Within r²SCAN, Sc2PdCu in P4/mmm is found to have an elastic constant C13 of 84.06 GPa, an elastic constant C33 of 149.7 GPa, an elastic constant C44 of 46.96 GPa, a Poisson's ratio (Hill average) of 0.328, a longitudinal speed of sound in a polycrystal of 5.112 km/s and a transverse speed of sound in a polycrystal of 2.587 km/s. Within MACE-MPA-0 (machine-learned potential), HgZnSSe in P63mc, #186 is found to have an elastic constant C44 of 15.55 GPa, a Poisson's ratio (Hill average) of 0.339, a longitudinal speed of sound in a polycrystal of 3.532 km/s, a transverse speed of sound in a polycrystal of 1.743 km/s and an elastic Debye temperature of 198.4 K. Co2Pd2Cu3 in Imm2, #44 (same cell size and shape as Co2Pd2Ni3) was studied in r²SCAN, where its density of states within about 0.2 eV of the Fermi level equals 0.656 states/eV per atom, its spin polarisation near the Fermi level equals -57.05 % and its largest spin moment on one atom equals 2.063 μB. CoRh4Ni2Cu in P4mm, #99 (same cell size and shape as CoPt4Ni2Cu) was studied in PET-OMat-S (machine-learned potential), where its shear modulus (Hill average) equals 70.85 GPa, its Young's modulus (Hill average) equals 182.1 GPa, its elastic constant C11 equals 241.7 GPa, its elastic constant C12 equals 76.18 GPa, its elastic constant C13 equals 114.7 GPa and its elastic constant C33 equals 179.0 GPa. Within PET-MAD-S 1.6 (machine-learned potential), Pd2CoSn4 in C2/m, #12 is found to have a volume of 19.9 Å³/atom. Within WC, FeBiTe in P21/c, #14 (same cell size and shape as FeSbTe) (remark: doubtful: the gap is so narrow that the bands may be inverted) is found to have a hole mass (harmonic mean over directions) of 0.528 m_e. Within PET-OMat-S (machine-learned potential), Au6NiBi in P4/mmm, #123 is found to have a formation energy of 0.07 eV/atom. ZrV3Rh12 in Im-3m, #229 was studied in PBEsol, where its formation energy equals -0.46 eV/atom. VRe in P21/m, #11 (shear strain of +3% between the [010] and [100] directions) was studied in BLYP, where its density of states within about 0.2 eV of the Fermi level equals 0.638 states/eV per atom and its mean Fermi velocity equals 5.240 10⁵ m/s. MnP-type molybdenum monoarsenide in Pnma, #62 was studied in PET-MAD-S 1.6 (machine-learned potential), where its volume equals 16.4 Å³/atom. Within HSE06, Mg2SbN3 in C2/c is found to have a formation energy of -0.38 eV/atom. Within HSE06, Mg5MnS6 in C2/m is found to have a computed band gap of 3.02 eV. MnFe8Ni3 in Pmmm, #47 (same cell size and shape as MnFe8Pd3) was studied in LDA, where its computed band gap equals 0.00 eV. Sn2Si4C5Ge in Pmm2 (at 5 GPa) was studied in r2SCAN+SOC, where its computed band gap equals 0.00 eV. PdAuCu3In in P3m1 was studied in PET-OMat-S (machine-learned potential) (remark: without LO-TO splitting), where its highest zone-center phonon frequency equals 190 cm-1. Within LDA, Ti2P2O9 in P21/c (-1.6% uniaxial strain along [010]) (remark: doubtful) is found to have a hole mass (harmonic mean over directions) of 6.189 m_e. Within r²SCAN, calcite-type indium(III) borate in R-3c, #167 (under uniaxial strain of +1% in the [1-100] direction) is found to have a volume of 10.6 Å³/atom. When unstrained InBO3 (R-3c) is measured, the volume is 10.36 Å³/atom (296 K, diffraction). UPd4Sn in F-43m was studied in PBEsol (remark: without LO-TO splitting), where its highest zone-center phonon frequency equals 303 cm-1. Within r²SCAN, GaIn4AsSb4 in R3m, #160 (under uniaxial strain of +1% in the [0001] direction) is found to have a lattice constant a of 4.515 Å, a lattice constant c of 56.01 Å, a density of 5.497 g/cm³, a mean distance to the nearest neighbour of 2.751 Å, a shortest distance from In to its first shell of neighbours of 2.661 Å and a longest distance from In to its first shell of neighbours of 2.843 Å. 413 MAX phase Ti4AlN3 ((10-10)-plane biaxial strain: +2%) was studied in LDA+U, where its computed band gap equals 0.00 eV. When unstrained Ti4AlN3 (P63/mmc) is measured, the band gap is 0 eV (a metal, no gap). Within r²SCAN, Sn6Ge3Si5 in R3m, #160 is found to have a volume of 26.8 Å³/atom. Rb2ScSbSe4 in P2/m, #10 was studied in LDA, where its formation energy equals -1.18 eV/atom. Within PET-MAD-S 1.6 (machine-learned potential), BaSr2RuSb2O6 in P3m1, #156 (+3% biaxial strain in (0001), no Poisson relaxation) is found to have an energy relative to the unstrained cell of 15.87 meV/atom and a mean in-plane stress, positive in tension of 4.935 GPa. Within r²SCAN, ScAlO3 in P21/m is found to have a formation energy of -3.56 eV/atom.